compound & symmetry & system & method & remark & cell volume per atom [Å^3/atom] & measured \\
\hline
anti-CdI2-type argentous oxide & - & +1% uniaxial strain parallel to [11-20] & PBE & - & 15 & unstrained Ag2O (Pn-3m): volume 17.50 Å³/atom (diffraction) \\
GeSiO4 & P63 & - & rigid-ion Morse (force field) & doubtful & 19 & - \\